DFT results

Within DFT-r2SCAN, TaMo2S6 (space group Cm) is found to have a formation energy from the elements of -1.05 eV per atom.
Mg3As2 (magnesium arsenide) (space group Pbcn) was studied in DFT-r2SCAN, where its magnetic moment equals 0.00 Bohr magnetons per atom.
LuWSe2Br3 (space group P3) (gap: HSE06, wavelength: 589, thickness: 500) was studied in r²SCAN with spin-orbit coupling, by independent particles and with the shift to HSE06's gap, where absorption reaches 1 per μm, where its threshold energy hν for an absorption coefficient of 1 per μm including the spin-orbit interaction equals 1.58 eV.
ScAlSe3 (space group C2/m) was studied in rev-vdW-DF2, where its formation energy from the elements equals -1.26 eV per atom.
Within DFT-r2SCAN, NaPtGe3 (space group I4mm) is found to have a volume per atom of 19.9 Å³/atom.
Within DFT-r2SCAN, PoCl4 (polonium tetrachloride) (space group I41/amd) is found to have a volume per atom of 26.1 Å³/atom.
Within DFT-r2SCAN, ordered NaBr0.2Cl0.8 (space group R-3m) is found to have a max. principal κL (300 K, BTE, r2SCAN) of 2.82 W/(m K), a Λ50 at 300 K (phonon BTE, r2SCAN) of 6.8 nm, an isotropic average of the lattice thermal conductivity tensor at 300 K without isotopic disorder (phonon Boltzmann equation, r2SCAN meta-GGA) of 2.56 W/(m K) and a four-phonon contribution to the total scattering rate of heat-carrying phonons at 300 K (BTE, r2SCAN) of 22 %.
CaSb3O4I3 (space group Cm) was studied in optB86b-vdW, where its magnetic moment equals 0.00 Bohr magnetons per atom.
Within DFT-r2SCAN, BaPtN (space group Cmcm) is found to have a calculated electronic band gap of 0.00 eV.
Within r²SCAN, of the electrons alone, at long wavelengths, orthorhombic LaScO3 (space group Pnma) is found to have a refractive index of 2.152 and a double refraction of 0.041. Experimentally, LaScO3 (Pnma) has a refractive index of 2.11 (film, ellipsometry at 400 nm).
PbS (lead sulfide) (space group Cmcm) was studied in r²SCAN+rVV10, where its min. optical phonon freq. (Γ point) equals 26 1/cm, its ω_max(Γ) with LO–TO splitting equals 269 1/cm and its average frequency of the IR-active modes equals 27 1/cm.
Within vdW-DF-cx, BiBr2F (space group Immm) is found to have a volumetric mass density of 5.34 g/cm³ and a signed distance to the hull of all other phases (positive above) of 50 meV/atom.
Zr2CSb (space group P63/mmc) (wavelength: 450, thickness: 10) was studied in PBEsol, from the optical spectrum, where its intraband plasma frequency equals 4.99 eV.
AlTa2N3 (space group P63/mmc) was studied in DFT-r2SCAN, where its formation energy from the elements equals -1.37 eV per atom.
Ca3La3(BO3)5 (space group P63mc) was studied in DFT-HSE06, where its calculated electronic band gap equals 6.54 eV.
Mg2TiGeO6 (space group R3) was studied in DFT-r2SCAN, where its magnetic moment equals 0.00 Bohr magnetons per atom.